Y3B2 (P-6m2); r2SCAN; atomic volume 20.1 Å³/atom
BiSCl (bismuth sulfochloride) (P21/m); optB86b-vdW; atomic volume 28.3 Å³/atom; vs measured: BiSCl (Pnma): volume = 25.33 Å³/atom (diffraction)
GeLiPdZn (F-43m); r2SCAN; atomic volume 14.1 Å³/atom
BaBiSr (I4/mmm); r2SCAN+rVV10; atomic volume 42.0 Å³/atom
BClO3Sn2 (P321); r2SCAN; atomic volume 18.2 Å³/atom
Be3Pd4 (P4/mmm); r2SCAN; atomic volume 12.1 Å³/atom
Mg2SbI (R-3m); r2SCAN+rVV10; atomic volume 28.4 Å³/atom
LiPbY (F-43m); r2SCAN; atomic volume 29.1 Å³/atom